Computed values

When 15R-zinc sulphide [R3m] is calculated with MACE-MPA-0+D3(BJ) (machine-learned potential), the cell volume per atom is 20 Å³ per atom. Measurements on it find a volume of 19.85 Å³/atom (15-layer polytype, diffraction).
When rhombohedral Mg6Se7Zn [R-3m] is calculated with MACE-MPA-0 (machine-learned potential), the cell volume per atom is 21 Å³ per atom.
When tetragonal Br2Cl3Cs4Rb [P4/mmm] is calculated with DFT-PBEsol, the cell volume per atom is 35 Å³ per atom.
We ran SevenNet-l3i5 (machine-learned potential) on CdPtF6 [R-3] and found that its cell volume per atom is 15 Å³ per atom. Measurements on it find a volume of 13.82 Å³/atom (diffraction).
We ran Vashishta (force field) on orthorhombic silica [Pna21] and found that its cell volume per atom is 14 Å³ per atom. When SiO2 (P3121) is measured, the volume is 12.56 Å³/atom (diffraction).
We ran PBE+U on tetragonal F6LiNiRh [P42nm] and found that its cell volume per atom is 11 Å³ per atom.
We ran MACE-MPA-0 (machine-learned potential) on zinc-blende gallium arsenide (-3% uniaxial strain along [001]) and found that its cell volume per atom is 23 Å³ per atom. When unstrained GaAs (F-43m) is measured, the volume is 22.59 Å³/atom (diffraction).
When rhombohedral CNTiW [R3m] is calculated with DFT-PBE, the cell volume per atom is 10 Å³ per atom.